{"compound": "Cd2HgSe2Te", "space_group": "Cm, #8", "method": "DFT-HSE06", "lattice constant a [Å]": 14.75, "lattice constant b [Å]": 4.455, "lattice constant c [Å]": 6.278}
{"compound": "La3Ni8Sn", "space_group": "Cm, #8", "system": "neutral vacant nickel site (Vac_Ni) (site 1 of 4), 36-atom cell", "method": "DFT (LDA)", "density of states within about 0.4 eV of the Fermi level [states/eV per atom]": 0.736}
{"compound": "AlTaO4", "space_group": "P2/c, #13", "method": "DFT-r2SCAN", "volume [Å³/atom]": 10.1, "lab value": "AlTaO4 (C2/m): volume 11.73 Å³/atom (diffraction)"}
{"compound": "Ta3Ti2WRu6", "space_group": "Imm2", "method": "r2SCAN+rVV10+SOC", "remark": "doubtful: it includes the strain energy of another functional's geometry", "formation energy [eV/atom]": -0.45}
{"compound": "ordered CdSi0.5Ge0.5P0.5As1.5", "space_group": "P1, #1", "method": "vdW-DF-C09", "volume [Å³/atom]": 23.9}
{"compound": "HfZrTiPdNi3As4", "space_group": "P1, #1", "system": "neutral native arsenic interstitial (As_i), 33-atom cell, from the pure elements", "method": "DFT-r2SCAN", "formation energy [eV]": 2.11}
{"compound": "SrRhZn", "space_group": "P4/nmm", "system": "(100) surface, 6.7 Å film", "method": "DFT-PBEsol", "surface energy [J/m2]": 0.94}
{"compound": "HfZrV2S8", "space_group": "C2/m", "system": "sheet, 1 layer", "method": "rVV10", "density of states within about 0.2 eV of the Fermi level [states/eV per atom]": 0.505, "spin polarisation near the Fermi level [%]": 95.48, "largest spin moment on one atom [μB]": 1.033}
{"compound": "MoSi2O6", "space_group": "C2/c", "system": "neutral Si-on-Mo antisite, 36-atom cell, from the pure elements", "method": "DFT-r2SCAN", "formation energy [eV]": -1.90}
{"compound": "LuTaO4", "space_group": "C2/m, #12", "method": "DFT-HSE06", "formation energy [eV/atom]": -3.32}
{"compound": "Ti3Ta2C4", "space_group": "C2/m", "system": "Mo substituting for Ta, 1 in 6", "method": "HSEsol", "density of states within about 0.4 eV of the Fermi level [states/eV per atom]": 0.268}
{"compound": "KCaBrI2(1 0 0)", "space_group": "P2_1/m, #11", "system": "17.5 Å film", "method": "HISS+SOC", "calculated band gap [eV]": 5.24}